{"compound": "V5Al2C3", "space_group": "R-3m, #166", "system": "neutral v_V (site 3 of 3), 40-atom cell", "method": "PBEsol", "density of states within about 0.4 eV of the Fermi energy [states/eV per atom]": 0.465}
{"compound": "TiTe2", "space_group": "P6_3mc, #186", "system": "atomically thin sheet, 4 layers", "experimental value": "TiTe2 (1T-CdI2 type, P-3m1): work function = 5.5 eV ((001) face, very-low-energy electron diffraction)", "method": "r2SCAN+D3(BJ)", "remark": "doubtful: the result may have an error that comes from the set-up or the analysis", "work function [eV]": 5.0}